{"compound": "WTiMo2C4", "space_group": "Pmm2", "method": "PBEsol", "formation energy [eV per atom]": -0.2}
{"compound": "CaLaPdZn₂", "space_group": "Imm2", "system": "+2.4% (100) biaxial strain", "method": "r2SCAN", "lattice constant a [Å]": 4.665, "lattice constant b [Å]": 5.132, "lattice constant c [Å]": 9.669, "density [g/cm³]": 5.970, "mean distance to the nearest neighbour [Å]": 2.793, "shortest distance from La to its first shell of neighbours [Å]": 3.092}
{"compound": "K2Pt3Te4", "space_group": "Fmmm", "method": "HSE06", "volume [Å³ per atom]": 31}
{"compound": "TiRhCu2", "space_group": "I4/mmm", "method": "PBEsol", "bulk modulus [GPa]": 194}
{"compound": "Mg₄HgO₅", "space_group": "I4/m", "method": "HSE06", "remark": "without LO-TO splitting", "highest zone-center phonon frequency [cm⁻¹]": 604}
{"compound": "Sr₂YNbO₆", "space_group": "C2/m", "method": "rSCAN", "theoretical smallest direct gap [eV]": 3.859, "experiment": "Sr2YNbO6 (P21/c): band gap = 3.9 eV (powder, diffuse reflectance)"}
{"compound": "SrInGeH", "space_group": "P3m1", "method": "r2SCAN+rVV10", "remark": "doubtful: it includes the strain energy of another functional's geometry", "formation energy [eV per atom]": -0.5}
{"compound": "CdO", "space_group": "R3m", "system": "[0001] axis strained uniaxially by -2%", "method": "r2SCAN", "volume [Å³ per atom]": 16, "experiment": "unstrained CdO (Fm-3m): volume = 12.95 Å³/atom (diffraction)"}
{"compound": "infinite-layer SrCuO₂", "space_group": "P4/mmm", "method": "MS-PBEl", "formation energy [eV per atom]": -1.7}
{"compound": "Sr₆CuN", "space_group": "C2/m", "method": "PBEsol", "remark": "without LO-TO splitting", "highest zone-center phonon frequency [cm⁻¹]": 252}
{"compound": "Ba₄AlGa₃O₁₀", "space_group": "Fmm2", "method": "PBEsol", "remark": "doubtful", "hole mass (harmonic mean over directions) [m_e]": 2.176}
{"compound": "SnTaNbO₆", "space_group": "Cm", "method": "r2SCAN", "remark": "without LO-TO splitting", "highest zone-center phonon frequency [cm⁻¹]": 851}
{"compound": "VPt₅", "space_group": "Cmmm", "method": "PBEsol", "remark": "without LO-TO splitting", "highest zone-center phonon frequency [cm⁻¹]": 220}
{"compound": "MnSn", "space_group": "P2₁3", "method": "PBEsol", "lowest optical phonon at the zone centre (negative if imaginary) [cm⁻¹]": 99.35}
{"compound": "BaZn₂GeGa", "space_group": "I4mm", "method": "r2SCAN", "volume [Å³ per atom]": 22}
{"compound": "Mg₂Zn₃S₄Se", "space_group": "R3m", "system": "at the lattice parameters of Mg₂Cd₃S₄Se", "method": "HSE06", "remark": "without LO-TO splitting", "highest zone-center phonon frequency [cm⁻¹]": 342}
{"compound": "MgTlBi", "space_group": "F4̄3m", "method": "PET-OMat-S (machine-learned potential)", "lowest optical phonon at the zone centre (negative if imaginary) [cm⁻¹]": 40.81}
{"compound": "Ti₂NbCN₂", "space_group": "Imm2", "method": "r2SCAN+rVV10", "density of states within about 0.2 eV of the Fermi level [states/eV per atom]": 0.354, "Drude plasma energy (mean over directions) [eV]": 6.633, "resistivity times mean free path, ρλ (mean over directions) [10⁻¹⁶ Ω m²]": 8.029}
{"compound": "Mg₂ZnO₃", "space_group": "P4/nmm", "system": "[100] axis strained uniaxially by -1.5%", "method": "PET-OMat-S (machine-learned potential)", "mean lattice thermal conductivity at 300 K [W/(m K)]": 9.416, "lattice thermal conductivity across the c axis at 300 K [W/(m K)]": 10.49, "lattice thermal conductivity along the c axis at 300 K [W/(m K)]": 7.277, "mean lattice thermal conductivity at 300 K with a single isotope of each element [W/(m K)]": 9.648}
{"compound": "Mg5SeTe4", "space_group": "I-4m2", "method": "SCAN", "theoretical smallest direct gap [eV]": 2.798}
{"compound": "triclinic CuWO4", "space_group": "P-1", "method": "HSE06", "remark": "not the ground state", "theoretical band gap [eV]": 2.9, "experiment": "band gap = 2.3 eV"}
{"compound": "LaTi₂Ga₂", "space_group": "I4/mmm", "system": "at the lattice parameters of LaSc₂Ga₂", "method": "r2SCAN", "density of states within about 0.2 eV of the Fermi level [states/eV per atom]": 0.898, "spin polarisation near the Fermi level [%]": 11.16, "largest spin moment on one atom [μB]": 1.024}
{"compound": "AlInS₂Se", "space_group": "Cc", "method": "PBEsol", "bulk modulus [GPa]": 22}
{"compound": "monoclinic AlNbO₄", "system": "+1% (001) biaxial strain", "method": "LDA", "energy relative to the unstrained cell [meV/atom]": 2.862, "mean in-plane stress, positive in tension [GPa]": 3.938}
{"compound": "KIrS₂", "space_group": "R3m", "system": "[0001] axis strained uniaxially by +1.5%", "method": "SOGGA11-X", "volume [Å³ per atom]": 20}
{"compound": "ScBr₂Cl", "space_group": "P1", "method": "rVV10", "theoretical band gap [eV]": 2.8}
{"compound": "2H-SnS2", "space_group": "P-3m1", "method": "r2SCAN+D3(BJ)", "remark": "without LO-TO splitting", "highest zone-center phonon frequency [cm⁻¹]": 345, "experiment": "highest zone-centre phonon = 339 cm⁻¹ (single crystal, room-temperature far-infrared reflectivity)"}
{"compound": "AuAl", "space_group": "P4/nmm", "method": "r2SCAN", "lattice constant a [Å]": 3.568, "lattice constant c [Å]": 5.266, "density [g/cm³]": 11.09, "mean distance to the nearest neighbour [Å]": 2.568, "experiment": "AuAl (distorted MnP (B31) type, P21/m): density = 11 g/cm³ (X-ray density, Guinier X-ray diffraction)"}
{"compound": "CsMgAgO₂", "space_group": "Cmme", "method": "optPBE-vdW", "mean electron effective mass [electron masses]": 0.68}
{"compound": "Pd₅CdAs", "space_group": "P4/mmm", "method": "PET-MAD-S 1.6 (machine-learned potential)", "volume [Å³ per atom]": 16}
{"compound": "AuSb", "space_group": "Cmcm", "method": "r2SCAN", "density of states within about 0.2 eV of the Fermi level [states/eV per atom]": 0.357, "mean Fermi velocity [10⁵ m/s]": 8.601, "Drude plasma energy (mean over directions) [eV]": 5.918, "resistivity times mean free path, ρλ (mean over directions) [10⁻¹⁶ Ω m²]": 14.80}
{"compound": "MoPt", "space_group": "P4/mmm", "method": "LDA (VWN)", "density of states within about 0.2 eV of the Fermi level [states/eV per atom]": 0.898, "mean Fermi velocity [10⁵ m/s]": 4.516}